First-principles data

Q: What does MACE-MPA-0 (machine-learned potential) give for argutite (GeO2) (ε_biax = +2.25% in the (110) plane)?
A: The volume is 10.1 Å³ per atom.
Experiment gives unstrained GeO2 (P42/mnm) a volume of 9.23 Å³/atom (diffraction).

Q: What does r2SCAN give for cubic Rh (Fd-3m) (remark: doubtful)?
A: The volume is 14.9 Å³ per atom.
Measurements on Rh (Fm-3m) find a volume of 13.75 Å³/atom (diffraction).

Q: What does SevenNet-0 (machine-learned potential) give for diamond (C) (ε_[110] = -1%, uniaxial)?
A: The volume is 5.7 Å³ per atom.
In the lab, unstrained C (Fd-3m) shows a volume of 5.67 Å³/atom (293 K, diffraction).

Task: estimate the r2SCAN result for orthorhombic RuCoGeSi (Pmn2_1) (remark: doubtful).
Answer: volume 13.3 Å³ per atom

Q: What does PET-MAD-S 1.6 (machine-learned potential) give for orthorhombic VBiO4 (Cmmm)?
A: The volume is 12.8 Å³ per atom.
Experimentally, VBiO4 (Pbcn) has a volume of 13.51 Å³/atom (diffraction).

Q: What does PBEsol give for InTi2C MAX phase?
A: The volume is 14.7 Å³ per atom.

Q: What does PET-MAD-S 1.6 (machine-learned potential) give for orthorhombic Cu3LaBa2O7 (Pmmm) (ε_biax = -2% in the (001) plane)?
A: The volume is 13.4 Å³ per atom.

Q: What does PBE give for Ga3Al2N5 (I-4m2) (+1.5% uniaxial strain along [001])?
A: The volume is 11.4 Å³ per atom.

Task: estimate the GFN1-xTB (tight binding) result for rhombohedral ordered Ga0.5Al0.5P (R3m) (under 6 GPa pressure).
Answer: volume 20.4 Å³ per atom

Task: estimate the CHGNet 0.3.0 (machine-learned potential) result for orthorhombic ordered Mg0.25Cd0.5Zn0.125Hg0.125Te (Imm2) (ε_biax = -1% in the (001) plane).
Answer: volume 34.9 Å³ per atom

Q: What does PET-OMAD-S (machine-learned potential) give for hexagonal TiS (P6_3/mmc)?
A: The volume is 14.3 Å³ per atom.
Measurements on it find a volume of 15.18 Å³/atom (diffraction).

Task: estimate the PET-OMAD-S (machine-learned potential) result for CdHgSe2 (R3m) (-2% biaxial strain in the (0001) plane).
Answer: volume 27.9 Å³ per atom